Q: What does r²SCAN give for BaCuN(11-1) [C2/c]?
A: The WF is 1.81 eV.

Task: estimate the derived from G0W0 from HSE06 result for Y(NO3)3 [R3].
Answer: band gap increase from HSE06 to G0W0 2.94 eV

Task: estimate the PET-OMat, by classical dynamics at 300 K result for Sr12Zn2Co6O25 [C2/m] (temperature: 1200).
Answer: coefficient of linear thermal expansion (CLTE) at 300 K from MD simulations using a universal machine-learning potential 21.5 ×10⁻⁶ K⁻¹

Task: estimate the derived from diffusion Monte Carlo on cohesion (with LDA's fixed nodes) and from the RPA on formation and cohesion (on r²SCAN's orbitals) result for BaCa2P2 [P-3m1].
Answer: amount by which the random phase approximation underestimates the cohesive energy 0.22 eV per atom

Q: What does r²SCAN give for the (20-1) surface of BeSiAsP [Cc]?
A: The E_surf is 1.10 J/m^2.

Task: estimate the r²SCAN result for SrP2(100) [Pna21].
Answer: E_surf 0.33 J/m^2

Task: estimate the r²SCANh result for Cr2SiO4 [Fddd].
Answer: volume per atom 10.9 Å³/atom
In the lab, it shows a volume of 10.89 Å³/atom (diffraction).

Task: estimate the r²SCAN result for BiNi4O8 [R-3m].
Answer: formation energy -1.01 eV per atom

Q: What does r²SCAN give for Ti2Si [I4/mcm]?
A: The exothermicity of the H2 uptake reaction is 1.81 eV per molecule and the H2 mass uptake (step 1) is 0.81 %.

Task: estimate the r²SCAN+rVV10 result for the (101) surface of PtO [P42/mmc].
Answer: WF 5.62 eV

Q: What does r²SCAN, from the elastic constants give for Ba3Zr2O7 [I4/mmm]?
A: The compressional wave speed in the polycrystal is 6.07 km/s, the v_t (polycrystal) is 3.41 km/s and the θ_D from the elastic constants C_ij is 445 K.

Q: What does r²SCAN give for Ba2PCl [R-3m]?
A: The volume per atom is 35.6 Å³/atom.
Experimentally, it has a volume of 35.15 Å³/atom (diffraction).

Q: What does r²SCAN give for Al6C3N2 [R-3m]?
A: The volume per atom is 11.2 Å³/atom.
In experiments on it, the volume is 11.08 Å³/atom (diffraction).

Q: What does r²SCAN give for Gd3InO6 [Ia-3]?
A: The formation energy is -3.21 eV per atom.

Task: estimate the r²SCAN result for FePSe [P21/c].
Answer: compression modulus 147 GPa

Task: estimate the r²SCAN result for Fe2Al9 [P21/c].
Answer: formation energy -0.14 eV per atom